Calculated properties

When ordered Mg0.5Zn0.5Te (P-4m2) is calculated with RPBE, the theoretical band gap is 1.52 eV.
We ran HSE on SnGe2Te3 (Cm) and found that its theoretical band gap is 0.73 eV.
When Zn4S3Se (Pmm2) is calculated with HSE, the theoretical band gap is 2.98 eV.
We ran DFT-LDA on the (110) face of RhPtAl2 (P4/mmm) (8.8 Å film) and found that its theoretical band gap is 0.00 eV.
We ran DFT-LDA on a two-dimensional structure of SnZnSSe (R3m) (1 layer) and found that its theoretical band gap is 1.69 eV.
We ran WC on Ti5Pd3Si8 (Pm) and found that its theoretical band gap is 0.00 eV.
Experiment gives bulk InP (cubic, F-43m) a band gap of 1.34 eV (293 K). We ran r²SCAN on the (110) face of indium phosphide (10.5 Å film) and found that its theoretical band gap is 1.39 eV.
Experimentally, bulk InN (P63mc) has a band gap of 0.7 eV (photoluminescence). When the (11-20) surface of wurtzite InN (P63mc) (5.3 Å film) is calculated with GGA-PBE, the theoretical band gap is 0.42 eV.
In experiments on bulk YGa2 (C32, P6/mmm), the band gap is 0 eV (a metal, no gap). We ran r²SCAN on the (11-20) face of YGa2 (P6/mmm) (6.3 Å film) and found that its theoretical band gap is 0.00 eV.
Experimentally, bulk BN (hexagonal, P63/mmc) has a band gap of 6.0 eV (direct). When the (10-10) surface of w-BN (P63mc) (6.6 Å film) is calculated with HSE06@PBE, the theoretical band gap is 5.50 eV.
When Cr2CoAl (F-43m) is calculated with GGA-PBE (remark: doubtful), the theoretical band gap is 0.00 eV.
When FeNiO2 (P4/mmm) is calculated with PW91, the theoretical band gap is 0.00 eV.
When the (100) face of ScIn3Te4 (I-42m) (12.4 Å film) is calculated with HSE, the theoretical band gap is 0.73 eV.
We ran GGA-PBEsol on GaAl3As3Bi (R3m) and found that its theoretical band gap is 0.00 eV.
We ran GLLB-SC on GeSi5 (Imm2) and found that its theoretical band gap is 0.98 eV.
We ran HSE06@PBE on CsRbSb4S8 (P1) and found that its theoretical band gap is 2.16 eV.